C10H8I3InO2 (P-1): theory against experiment

Volume. Calculations give 15.64 Å³/atom with r2SCAN+rVV10. Measurements give 15.97 Å³/atom (123 K, diffraction).